How well do first-principles methods describe C8H8BrNO4S (P-1)?

Volume
- calculated, r²SCAN+rVV10: 10.41 Å³/atom
- experiment: 11.20 Å³/atom (296 K, diffraction)